Simulation summary

[DFT-r2SCAN] NaOCN (R3m): formation enthalpy = -1.0 eV per atom; vs observed: formation enthalpy = -405 kJ/mol (298.15 K, critically evaluated thermochemical data)
[r2SCANh] Ga15BiAg16Te8S24 (P1): formation enthalpy = -0.5 eV per atom
[r2SCAN+rVV10] scheelite-type TcNaO4 (I4_1/a): formation enthalpy = -1.8 eV per atom
[r2SCAN+rVV10] VBaKO4 (Pnma): formation enthalpy = -2.9 eV per atom
[DFT-r2SCAN] GeAs2Te4 (R-3m): formation enthalpy = 0.0 eV per atom
[DFT-r2SCAN] Ag2NaSbO4 (P4_122): formation enthalpy = -1.1 eV per atom
[DFT-r2SCAN] Ti6Si2B (P-62m): formation enthalpy = -0.7 eV per atom
[DFT-PBEsol] Ru3LuB2 (P6/mmm): formation enthalpy = -0.5 eV per atom
[DFT-r2SCAN] IrDySi (Pnma): formation enthalpy = -1.2 eV per atom
[DFT-r2SCAN] V2As4O15 (P2_1): formation enthalpy = -1.6 eV per atom
[DFT-r2SCAN] Zn11Y3 (Immm): formation enthalpy = -0.4 eV per atom
[DFT-r2SCAN] ZnMgO2 (Pmc2_1): formation enthalpy = -2.3 eV per atom